Calculated properties

| Crystal | Symmetry | System | Functional | Remark | Result | measured |
|---|---|---|---|---|---|---|
| NiCoBaP2 | I-4m2, no. 119 | - | HSE06 | - | energy of formation -0.79 eV per atom | - |
| MgHg4Se4Te | I-4m2 | +2.4% biaxial strain in the (001) plane | PET-OMat-S (machine-learned potential) | - | energy relative to the unstrained cell 4.061 meV/atom; mean in-plane stress, positive in tension 0.855 GPa | - |
| Mg4SeTe3 | R3m, no. 160 | - | HSE06 | - | lowest optical phonon at the zone centre (negative if imaginary) 32.65 cm⁻¹ | - |
| Ta3Nb2 | R-3m | - | OFR2 | - | volume 17.7 Å³ per atom | - |
| Cu2AgAsTe4 | I-42m, no. 121 | - | HSE06 | without LO-TO splitting | top optical phonon 224 cm⁻¹ | - |
| HfTi5CN5 | P3m1, no. 156 | - | r2SCAN | - | density 6.942 g/cm³; mean distance to the nearest neighbour 2.139 Å; lattice constant a 3.045 Å; lattice constant c 14.89 Å; mean distance from the Hf site to its 6 nearest neighbours 2.208 Å | - |
| Na3LiSr2O4 | Cm | - | PBEsol | - | bulk modulus 63 GPa | - |
| fluorite-type FeSi2 | - | under biaxial strain of +1% in the (111) plane, other dimensions fixed | r²SCAN+rVV10 | - | computed band gap 0.00 eV | unstrained FeSi2 (Cmce): band gap 0.88 eV (thermal gap extrapolated to 0 K, intrinsic range, resistivity vs temperature) |
| InZrSc2 | Pmm2, no. 25 | - | PBEsol | - | volume 22.3 Å³ per atom | - |
| Ba2IBr3 | P-4m2 | - | PET-OMat-S+D3(BJ) (machine-learned potential) | - | transverse speed of sound in a polycrystal 1.311 km/s; elastic Debye temperature 128.1 K | - |
| AlNi2Lu2 | Immm, no. 71 | - | SevenNet-l3i5 (machine-learned potential) | - | volume 17.9 Å³ per atom | - |
| Co2RuSi2 | I4/mmm | +2% biaxial strain in the (001) plane | PET-OMat-S (machine-learned potential) | without LO-TO splitting | top optical phonon 520 cm⁻¹ | - |
| Mg2HgCd2S5 | R3m, no. 160 | - | HSE06 | - | mean electron mass 0.19 electron masses | - |
| B19 CdAu | - | - | PBEsol | - | energy of formation -0.19 eV per atom | CdAu (phase not stated): formation enthalpy -9.28 kcal/mol (298.15 K) |
| FeAlSr6O2 | Fm-3m, no. 225 | - | r2SCAN | - | net moment 0.10 μB per atom | - |
| NbNaO2 | R3m, no. 160 | - | r2SCAN | - | volume 11.0 Å³ per atom | NbNaO2 (P63/mmc): volume 11.01 Å³/atom (diffraction) |
| Zn2RhV5 | P-4m2, no. 115 | - | HISS | - | computed band gap 0.00 eV | - |
| PbY2CdO6 | R3, no. 146 | fixed CdBi2PbO6 cell | HSE06 | - | computed band gap 2.62 eV | - |
| Na3AgBr3I | Cm | - | PBEsol | - | shear modulus (Hill average) 2.03 GPa; Young's modulus (Hill average) 5.86 GPa; highest zone-centre vibration of the computed cell 173.3 cm⁻¹; energy of mixing from Ag4Br3I and Na4Br3I in the I-42m structure 0.767 meV/atom; Poisson's ratio (Hill average) 0.440; longitudinal speed of sound in a polycrystal 2.428 km/s | - |
| Ti2CuGe | P4/mmm | - | PET-OMat-S (machine-learned potential) | without LO-TO splitting | top optical phonon 313 cm⁻¹ | - |
| AlGa3P2Sb2 | Cmm2, no. 35 | - | r2SCAN | - | lowest optical phonon at the zone centre (negative if imaginary) 70.79 cm⁻¹ | - |
| AuAlS2 | P2/c | +2.25% uniaxial strain along [001], other dimensions held | DD-PBE0 | - | computed band gap 1.52 eV | - |
| Sc2PBi | P63/mmc, no. 194 | under 2 GPa | PBEsol | - | volume 21.1 Å³ per atom | - |
| ferroelectric NbLiO3 | - | -0.5% equibiaxial strain in (11-20) | GW (G₀W₀@HSE06) | - | computed band gap 5.69 eV | unstrained NbLiO3 (R3c): optical gap 3.8 eV (single crystal, approximate, absorption edge at 330 nm) |
| ZnPdZr4 | P4/mmm, no. 123 | - | PBEsol | - | density of states within about 0.2 eV of the Fermi level 0.675 states/eV per atom; shear modulus (Hill average) 47.89 GPa; Young's modulus (Hill average) 126.8 GPa; elastic constant C11 184.7 GPa; elastic constant C12 84.60 GPa; elastic constant C13 103.6 GPa | - |
| CaClI | C2/m, no. 12 | - | PBEsol+D3 | without LO-TO splitting | top optical phonon 248 cm⁻¹ | - |
| BiLiKRb | P21/m, no. 11 | - | SCAN | - | volume 39.1 Å³ per atom | - |
| Ni2PtRhGe2 | P4mm, no. 99 | - | PET-OMat-S (machine-learned potential) | - | volume 13.6 Å³ per atom | - |
| Sc8Se7S5 | C2, no. 5 | - | PBEsol | - | energy of formation -1.83 eV per atom | - |
| chalcopyrite ZnGeAs2 | - | +1.2% equibiaxial strain in (110) | PBEsol | - | volume 22.7 Å³ per atom | unstrained ZnGeAs2 (I-42d): volume 22.40 Å³/atom (diffraction) |
| Al3InP2Sb2 | R3m, no. 160 | - | r2SCAN | without LO-TO splitting | top optical phonon 432 cm⁻¹ | - |
| rock-salt InN | Fm-3m, no. 225 | - | r²SCAN+rVV10 | - | computed band gap 0.45 eV | InN (P63mc): band gap 0.7 eV (approximate) |